Computed values

vdW-DF3-opt2 run on orthorhombic TaNiGe (No. 62) finished: computed band gap Eg = 0.00 eV
SevenNet-l3i5 (machine-learned potential) run on tetragonal MgMo2Rh3 (No. 123) finished: min. optical phonon freq. at Γ (imag. as negative) = 75.73 1/cm
PBEsol run on Cs4Li4Te3S (I4mm) finished: hole effective mass mh* harmonically averaged over directions = 0.789 mₑ, G_VRH = 10.21 GPa, VRH Young's modulus = 25.29 GPa, C11 = 39.78 GPa, C12 = 0.87 GPa
PET-OMat-S (machine-learned potential) run on orthorhombic Ta5Ru (No. 65), uniaxial strain ∥ [100]: +4.5%, transverse dimensions constant finished: min. optical phonon freq. at Γ (imag. as negative) = 95.41 1/cm
WC run on rhombohedral Si5CGe4 (No. 160), -2% uniaxial deformation along [0001] finished: near-Fermi-level density of states (DOS, window half-width ≈ 0.2 eV) = 0.071 states/eV per atom
PBEsol run on tetragonal LaRhAl4Si2 (No. 123) finished: C33 = 181.2 GPa, C44 = 68.31 GPa, ν_VRH = 0.284, longitudinal wave velocity of the polycrystalline aggregate = 6.161 km/s, shear sound speed (polycrystalline) = 3.385 km/s, Debye temperature from elastic wave velocities = 429.8 K [observed: Debye temperature 414 K (tetragonal, isostructural to EuRhAl4Si2, single crystal, calorimetric, heat capacity)]
PET-OMat-S (machine-learned potential) run on hexagonal BaIn2 (No. 191) finished: B0 = 27 GPa
PBEsol run on tetragonal Pt2CuZn (No. 123) finished: direction-averaged ρλ = 9.574 10⁻¹⁶ Ω m², basal-plane resistivity scaling figure of merit (ρ0λ) = 9.886 10⁻¹⁶ Ω m², c-axis resistivity–mean free path product = 9.005 10⁻¹⁶ Ω m², ν_VRH = 0.356, longitudinal wave velocity of the polycrystalline aggregate = 4.386 km/s, shear sound speed (polycrystalline) = 2.074 km/s
r2SCAN run on MgHgTe2 (Pmn21) finished: average volume per atom = 34.6 Å3/atom
PBEsol run on monoclinic FrAgCu2Se2 (No. 12) finished: static dielectric constant = 7.5
LDA run on tetragonal RbNaMg2P2 (No. 99) finished: computed min. direct gap = 1.302 eV
r2SCAN+SOC run on V3Re2WP6 (P-31m) finished: E_form = -0.59 eV atom⁻¹
PBEsol run on Al5P4Sb (R3m) finished: near-Fermi-level density of states (DOS, window half-width ≈ 0.2 eV) = 0.056 states/eV per atom, G_VRH = 37.74 GPa, VRH Young's modulus = 97.24 GPa, C11 = 130.2 GPa, C12 = 51.45 GPa, C13 = 43.58 GPa
EV93 run on AlB2-type MnB2 (P6/mmm), -0.75% uniaxial strain along [1-100] finished: total magnetic moment per atom = 0.00 μ_B/atom [observed: unstrained MnB2 (P6/mmm): saturation moment per atom 0.19 μB (per Mn atom, corrected for Mn3B4 impurity)]
PBEsol run on orthorhombic Ca2Ru4Ge2AsP (No. 38) finished: E_form = -0.69 eV atom⁻¹
r2SCAN run on In2Ga3As5 (I-4m2) finished: E_form = -0.41 eV atom⁻¹
LDA run on Ca2CdZnSe2S2 (C2) finished: computed min. direct gap = 1.677 eV
MACE-MPA-0 (machine-learned potential) run on tetragonal SrIrCoB2 (No. 119) finished: average volume per atom = 15.4 Å3/atom
PBEsol run on Zr2InN MAX phase, -0.75% uniaxial deformation along [0001] finished: average volume per atom = 17.0 Å3/atom
MS-PBEl run on hexagonal ScAuGe (No. 186), -0.5% uniaxial deformation along [11-20] finished: near-Fermi-level density of states (DOS, window half-width ≈ 0.2 eV) = 0.320 states/eV per atom
HSE06 run on rhombohedral Ga4PAsSb2 (No. 160), pressurized to 6 GPa (remark: doubtful) finished: computed min. direct gap = 0.323 eV
r2SCAN+SOC run on trigonal Ga2AlBSb4 (No. 156) finished: average volume per atom = 26.3 Å3/atom
r2SCANh run on orthorhombic In3Ga2AlSb6 (No. 21) finished: computed band gap Eg = 0.70 eV
r2SCAN run on monoclinic CuAgB2S2Se2 (No. 5), +0.8% isotropic strain within the (010) plane (remark: without LO-TO splitting) finished: highest Γ-point phonon frequency = 641 1/cm
r2SCAN run on rhombohedral mercuric silicofluoride (HgSiF6) (No. 148) (remark: without LO-TO splitting) finished: highest Γ-point phonon frequency = 709 1/cm
r2SCAN run on In3Al2P2Sb3 (R3m), +3% uniaxial strain along [1-100] finished: average volume per atom = 29.3 Å3/atom
N12 run on P-Ti3AlC (remark: without LO-TO splitting) finished: highest Γ-point phonon frequency = 728 1/cm
HSE06 run on tetragonal PtCd (No. 123) finished: average volume per atom = 17.1 Å3/atom
r2SCAN run on monoclinic YNbSe4 (No. 15) finished: average volume per atom = 24.9 Å3/atom
r2SCAN run on hexagonal In3AlO6 (No. 187), -0.8% uniaxial deformation along [11-20] (remark: without LO-TO splitting) finished: highest Γ-point phonon frequency = 762 1/cm
r2SCAN run on CaY2SnO6 (R3) finished: static dielectric constant = 12.6
PBEsol run on tetragonal Nb2SiP (No. 99) finished: computed band gap Eg = 0.00 eV